Computed values

Compound & Symmetry & System & measured & Theory & Remark & Result \\
\hline
B6N5As & Amm2 & - & - & GFN1-xTB (tight binding) & - & DOS within ~0.4 eV of E_F 0.106 states/eV per atom \\
HfRu2SrO6 & Fm-3m, cubic & - & - & SevenNet-0 (machine-learned potential) & - & formation energy -1.39 eV per atom \\
Fe6CoPt & P4/mmm & - & - & DFT (PBE) & - & DOS within ~0.2 eV of E_F 0.626 states/eV per atom; spin polarization ratio near the Fermi energy -35.35 %; maximum local spin moment 2.714 μB \\
Al2PSb & R3m, rhombohedral & at 2 GPa & - & DFT (PBE) & - & computed energy band gap 0.46 eV \\
lithium nitride hydride & I41/a, tetragonal & -1% isotropic strain within the (100) plane & - & DFT (PBE) & - & CBM effective mass 0.50 mₑ \\
gallium antimonide & - & - & highest zone-centre phonon = 226 cm⁻¹ (by Raman scattering, on a bulk sample) & DFT (PBEsol) & without LO-TO splitting & top zone-centre optical mode 221 cm^-1 \\
Cs2NaGaF6 & Fm-3m & - & - & PET-OMAD-S (machine-learned potential) & - & volume 16.2 Å3/atom \\
AlAgPtCo & F-43m, cubic & at the lattice parameters of RuPtAgAl & - & DFT (PBEsol) & - & lowest zone-center optical phonon frequency (negative if imaginary) 119.2 cm^-1 \\
AlGaO3 & R3m, rhombohedral & -2% axial strain in the [1-100] direction & - & PBE+D3(BJ) & - & total energy per atom referenced to zero strain 2.334 meV/atom; uniaxial stress (+ tensile, − compressive) -3.701 GPa \\
Fe5Co2Ni3 & P4/mmm & - & - & rev-vdW-DF2 & doubtful: it includes the strain energy of another functional's geometry & formation energy 0.00 eV per atom \\
MoVTa & P3m1, trigonal & - & - & r2SCAN+rVV10 & - & DOS within ~0.2 eV of E_F 0.978 states/eV per atom; average Fermi velocity 4.071 10⁵ m/s \\
Pb2ZrSnO6 & Amm2 & - & - & DFT (LDA) & doubtful: it includes the strain energy of another functional's geometry & ΔE vs. Imm2 order 17.32 meV/atom \\
GeSi2O6 & C2, monoclinic & - & - & DFT (PBE) & without LO-TO splitting & top zone-centre optical mode 1092 cm^-1 \\
Hg8S4Te3Se & P3m1, trigonal & - & - & PBE+D3(BJ) & doubtful: it includes the strain energy of another functional's geometry & formation energy -0.11 eV per atom \\
Cr4OSe3Cl4 & Pmm2, orthorhombic & - & - & rev-vdW-DF2 & - & density ρ 4.164 g/cm^3; mean nearest-neighbour distance 2.328 Å; lattice constant a 3.375 Å; unit cell dimension b 4.936 Å; unit cell dimension c 14.43 Å; mean bond length between the Se site and its 4 nearest neighbours 2.488 Å \\
hexagonal GST-147 & P-3m1, trigonal & +1% isotropic strain within the (0001) plane & - & rev-vdW-DF2 & - & volume 31.9 Å3/atom \\